Calculations on Zn4Pt5Co in P4/mmm, No. 123 with MACE-MPA-0 (machine-learned potential) yield an elastic constant C44 of 82.06 GPa, a Poisson's ratio (Hill average) of 0.329, a longitudinal speed of sound in a polycrystal of 4.357 km/s, a transverse speed of sound in a polycrystal of 2.199 km/s and an elastic Debye temperature of 302.2 K. Calculations on Ag2TaHf5 in P-4m2, No. 115 with r2SCAN meta-GGA yield a density of states within about 0.2 eV of the Fermi level of 0.867 states/eV per atom. Calculations on Al5InAs3P3 in P3m1, No. 156 (-0.75% strain applied along the [11-20] axis) with DFT (PBEsol) (remark: doubtful) yield a mean electron mass of 0.33 m_e. Calculations on Pt3MnO6 in Cmmm, No. 65 with DFT (PBEsol) (remark: not the ground state) yield a density of states within about 0.2 eV of the Fermi level of 0.218 states/eV per atom, a spin polarisation near the Fermi level of -4.55 %, a shear modulus (Hill average) of 66.39 GPa, a Young's modulus (Hill average) of 180.7 GPa, a largest spin moment on one atom of 4.192 μB and a Poisson's ratio (Hill average) of 0.361. Calculations on ordered Hf0.5Ti0.5Cr2 in Pmma, No. 51 (-1.5% strain applied along the [100] axis) with vdW-DF3-opt2 yield a theoretical band gap of 0.00 eV. With DFT (PBEsol), we obtain for Zn2Cd3MgS6 in P3m1, No. 156 a lowest optical phonon at the zone centre (negative if imaginary) of 27.44 cm⁻¹, a mean electronic relative permittivity of 5.787 and a long-wavelength refractive index (mean over directions) of 2.406. With PBEsol+DMFT, we obtain for MoVP2 in P-3m1, No. 164 a largest lasting moment of a d shell in the paramagnet of 0.345 μB, a largest instantaneous moment of a d shell of 1.895 μB and a mass enhancement of the quasiparticles of 1.215. With HSE06 hybrid DFT, we obtain for SrO in P63/mmc, No. 194 (remark: doubtful) a Poisson's ratio (Hill average) of 0.336 and a longitudinal speed of sound in a polycrystal of 5.137 km/s. In experiments on SrO (cubic, Fm-3m), the Poisson's ratio is 0.21 (293 K, polycrystal average from single-crystal data). In experiments on SrO (rock salt, Fm-3m), the longitudinal speed of sound is 5.674 km/s (single crystal, 300 K, Hill average from single-crystal constants, ultrasonic pulse). Calculations on Al4V in Im-3m, No. 229 with r2SCAN+SOC (remark: doubtful) yield a density of states within about 0.2 eV of the Fermi level of 0.565 states/eV per atom. Calculations on TiSe2 in R-3m, No. 166 with rMS-RPBEl yield a density of states within about 0.2 eV of the Fermi level of 0.240 states/eV per atom and a mean Fermi velocity of 3.464 10⁵ m/s. With HISS, we obtain for AuAlSnSe4 in I-4 a lowest optical phonon at the zone centre (negative if imaginary) of 28.41 cm⁻¹. With MACE-MPA-0 (machine-learned potential), we obtain for Ga3NbSc4 in I4/mmm, No. 139 a volume of 19.2 Å³/atom. Calculations on AlWN3 in Pmc21 with WC (remark: doubtful: it includes the strain energy of another functional's geometry) yield an energy of formation of -0.69 eV/atom. Calculations on NiV in I41/amd, No. 141 with r2SCAN meta-GGA yield a density of states within about 0.2 eV of the Fermi level of 0.810 states/eV per atom, a mean Fermi velocity of 2.884 10⁵ m/s, a spin polarisation near the Fermi level of 30.69 %, a largest spin moment on one atom of 1.151 μB and an energy relative to the CsCl type structure of -58.04 meV/atom. Calculations on a 2D slab of ScInSnTe4 with TASK (remark: doubtful) yield an ionization energy of 4.69 eV. With DFT-LDA, we obtain for Mn5B2 in C2/c, No. 15 (remark: doubtful: it includes the strain energy of another functional's geometry) an energy of formation of -0.31 eV/atom. With r2SCAN meta-GGA, we obtain for Al5CuRu4 in P4/mmm, No. 123 (+1.5% strain applied along the [100] axis) a density of states within about 0.2 eV of the Fermi level of 0.570 states/eV per atom, an energy relative to the unstrained cell of 1.828 meV/atom and a uniaxial stress, positive in tension of 3.019 GPa. Calculations on SNF3 in Pnma, No. 62 with r2SCAN+D3(BJ) yield a lattice constant a of 7.007 Å, a lattice constant b of 6.023 Å, a lattice constant c of 6.736 Å, a density of 2.408 g/cm³ and a mean distance to the nearest neighbour of 1.500 Å. With MACE-MPA-0 (machine-learned potential), we obtain for VLaSrO4 in I4mm, No. 107 a volume of 13.9 Å³/atom. With HSE06+BSE, we obtain for paraelectric Al2BaO4 (+2.4% strain applied along the [0001] axis) a refractive index at 589 nm with excitons of 1.792. Measurements on unstrained Al2BaO4 (P63) find a refractive index of 1.683 (at 589 nm). Calculations on C6H6N2O4S in Cc with r2SCAN+D3(BJ) yield a volume of 10.0 Å³/atom. When C6H6N2O4S (Cc) is measured, the volume is 10.65 Å³/atom (291 K, diffraction). Calculations on C20H8S2 in P21/c, No. 14 with SCC-DFTB+LJ (tight binding) (remark: doubtful) yield a hole mass (harmonic mean over directions) of 8.853 m_e. Calculations on CuY3Se6 in P-1, No. 2 with DFT (PBEsol) yield a density of states within about 0.2 eV of the Fermi level of 0.217 states/eV per atom, a shear modulus (Hill average) of 21.44 GPa, a Young's modulus (Hill average) of 56.56 GPa, a Poisson's ratio (Hill average) of 0.319, a longitudinal speed of sound in a polycrystal of 3.812 km/s and a transverse speed of sound in a polycrystal of 1.965 km/s. With r2SCAN meta-GGA, we obtain for CdMoN2 in P63mc (-0.5% uniaxial strain along [0001]) a density of states within about 0.2 eV of the Fermi level of 0.137 states/eV per atom, an energy relative to the unstrained cell of 0.376 meV/atom and a uniaxial stress, positive in tension of -2.011 GPa. Calculations on MgHg6Te7 in R3m with r2SCAN meta-GGA yield an energy of formation of -0.31 eV/atom. Calculations on AuSnSb in P4222 with r2SCAN meta-GGA yield a density of states within about 0.4 eV of the Fermi level of 0.383 states/eV per atom. Calculations on Pb4Sr2O4BrCl3 in P1, No. 1 (biaxially strained by -2% in the (001) plane) with rev-vdW-DF2 yield a theoretical smallest direct gap of 2.370 eV. Calculations on IrAlO4 in I41md (at 10 GPa) with MS-B86bl yield a reflectance at 589 nm of 25.68 %, a refractive index at 589 nm of 2.323, an extinction coefficient at 589 nm of 1.209, a refractive index at 193 nm of 2.376 and an extinction coefficient at 193 nm of 0.899. With MVS, we obtain for a sheet of TaReS2Se2 (remark: doubtful) an electron affinity of 4.90 eV. With r2SCAN meta-GGA, we obtain for Ti2TaS6 in C2/m a density of states within about 0.2 eV of the Fermi level of 0.389 states/eV per atom. Calculations on GaMnZrC in P-6m2, No. 187 with DFT (PBEsol) yield a net moment of 0.32 μB/atom. With HSE06 hybrid DFT, we obtain for NbLi3S2Se2 in Cmm2, No. 35 (biaxially strained by -1.6% in the (100) plane) a longest distance from Nb to its first shell of neighbours of 2.390 Å.